HSE06@PBE gives Na2TeO3 in Pma2 a calculated band gap of 3.6 eV.
HSE06@PBE gives tungsten selenide (WSe3) in P4/ncc, #130 ((001) plane strained biaxially by -0.5%) a calculated minimum direct band gap of 0.805 eV.
r2SCAN predicts that barium zirconium titanium oxide (Ba2ZrTiO6) in Pmm2, #25 (uniaxial strain ε = -0.75% along [001]) has an a of 4.123 Å, a b-axis lattice constant of 8.156 Å, a lattice constant c of 4.144 Å, a D_calc of 6.074 g/cc, a mean nearest-neighbour distance of 2.146 Å and a distance from barium to the closest atom in its first coordination shell of 2.817 Å.
PBE predicts that gallium aluminum antimonide (Ga3Al2Sb5) in R3m, #160 (uniaxial strain ε = +3% along [11-20]) (remark: doubtful: the gap is so narrow that the bands may be crossed or inverted) has a calculated band gap of 0.0 eV. As measured, Al0.4Ga0.6Sb (alloy, F-43m) has a band gap of 1.16 eV (300 K, cast ingot, p-type 8.6e17 to 2.8e18 cm-3, optical).
non-SCC DFTB (tight binding) predicts that w-BN (uniaxial strain ε = -3% along [11-20]) has a cell volume per atom of 6 Å³/atom. Experiment gives unstrained BN (F-43m) a volume of 5.91 Å³/atom (diffraction).
PW91 predicts that bcc Cu (remark: doubtful: it includes the strain energy of another functional's geometry) has a ΔE relative to I4/mmm of 2.76 meV per atom.
LDA gives AlBNSb in P-6m2, #187 (remark: doubtful) an arithmetic mean of the Voigt and Reuss shear moduli of 43.21 GPa, an isotropic Young's modulus in the Voigt–Reuss–Hill (VRH) scheme of 108.0 GPa, a c11 of 343.8 GPa, a c12 of 138.7 GPa, a c13 of 9.44 GPa and a c33 of 30.46 GPa.
optB88-vdW predicts that Ba2Si3Ge in Imm2 (-1.5% uniaxial strain along [010]) has a cell volume per atom of 27 Å³/atom.
SevenNet-0 (machine-learned potential) gives the Lu-Fe-Pb compound LuFe2Pb2 in I4/mmm, #139 (remark: doubtful: it relaxed to a cell whose proportions differ from the given one's by over 8%) an arithmetic mean of the Voigt and Reuss shear moduli of 24.93 GPa, an isotropic Young's modulus in the Voigt–Reuss–Hill (VRH) scheme of 66.90 GPa, a c11 of 88.89 GPa, a c12 of 63.51 GPa, a c13 of 50.99 GPa and a c33 of 128.5 GPa.
r2SCAN gives titanium magnesium aluminum carbide (Ti6MgAlC2) in P4/mmm, #123 a ΔH_f of -0.6 eV per atom.
PBEsol gives Hf3GeO8 in Pmm2 a cell volume per atom of 11 Å³/atom.
r2SCAN+rVV10 gives MgSn3O4 in Cm a lowest q = 0 optical phonon frequency ν_opt (minus sign if imaginary) of 30.26 cm⁻¹.
PET-OMat-S (machine-learned potential) predicts that Na2ZnBr4 in Pnma (-0.8% biaxial strain in the (001) plane) has a cell volume per atom of 31 Å³/atom. As measured, unstrained Na2ZnBr4 (Pnma) has a volume of 29.81 Å³/atom (diffraction).
LDA predicts that molybdenum zirconium nitride (Mo4ZrN5) in Immm, #71 has a density of states within about 0.2 eV of the Fermi energy of 0.504 states/eV per atom.
PBEsol predicts that indium gallium telluride (InGaTe2) in I222, #23 ((001) plane strained biaxially by -3%) has a calculated band gap of 0.0 eV.
PBE predicts that zirconium tantalum silicide (ZrTa3Si4) in Pm, #6 has a density of states within about 0.2 eV of the Fermi energy of 0.490 states/eV per atom.
LAK gives VPO5 in C2/c, #15 a calculated minimum direct band gap of 1.538 eV.
PBEsol gives scandium aluminum gallium nitride (ScAlGaN3) in Cm, #8 a D_calc of 4.249 g/cc, a mean nearest-neighbour distance of 1.933 Å, an a of 11.84 Å, a b-axis lattice constant of 3.261 Å, a lattice constant c of 7.654 Å and a β (conventional cell) of 103.7 degrees.
PBE gives LiFeS2 in P-3m1 a magnetic moment of 0.2 μ_B/atom.
r2SCAN+rVV10 predicts that Sn3SiC2 in P3m1, #156 has a D_calc of 6.016 g/cc, a mean nearest-neighbour distance of 2.124 Å, an a of 3.253 Å, a lattice constant c of 12.30 Å and an average distance from the Sn site to its first coordination shell of 2.421 Å.
r2SCAN+D3(BJ)-ATM predicts that zirconium titanium vanadium silicide (ZrTi2VSi4) in Pmmm, #47 has a cell volume per atom of 15 Å³/atom.
MACE-MPA-0 (machine-learned potential) gives barium osmium aluminum sulfide (Ba2OsAlS6) in Fm-3m, #225 (remark: without LO-TO splitting) an ω_max(Γ) of 360 cm⁻¹.
r2SCAN gives tantalum titanium nitride (Ta5TiN3) in Cm, #8 a cell volume per atom of 13 Å³/atom.
PBEsol predicts that CdMnSSe in R3m, #160 has a magnetic moment of 0.0 μ_B/atom.
LDA predicts that Sn3SiC4 in P-43m, #215 (+1.6% (001) biaxial strain, out-of-plane dimension fixed) has a calculated band gap of 1.6 eV.
GW (G0W0 from PBE) gives 2H-PbI2 in P-3m1 a calculated band gap of 3.1 eV. In the lab, it shows a band gap of 2.32 eV (hexagonal, 298 K).
PBEsol0 gives Ba3In2O3S3 in Imm2, #44 a calculated minimum direct band gap of 2.559 eV.
TPSS predicts that ZnCu2P2 in I4/mmm (on the lattice of LiCu2P2) has a density of states within about 0.2 eV of the Fermi energy of 0.299 states/eV per atom.
PBE predicts that MgZn3O4 in Pmn21 has a cell volume per atom of 12 Å³/atom.
vdW-DF-cx gives ZnSnO2 in P4mm a cell volume per atom of 16 Å³/atom.
MACE-MPA-0 (machine-learned potential) gives cesium niobium oxide (CsNbO3) in R3m, #160 a cell volume per atom of 16 Å³/atom. Experiment gives CsNbO3 (P21/c) a volume of 18.67 Å³/atom (diffraction).
GFN1-xTB (tight binding) predicts that titanium carbide (Ti8C5) in R-3m, #166 (pressurized to 12 GPa) has a cell volume per atom of 11 Å³/atom.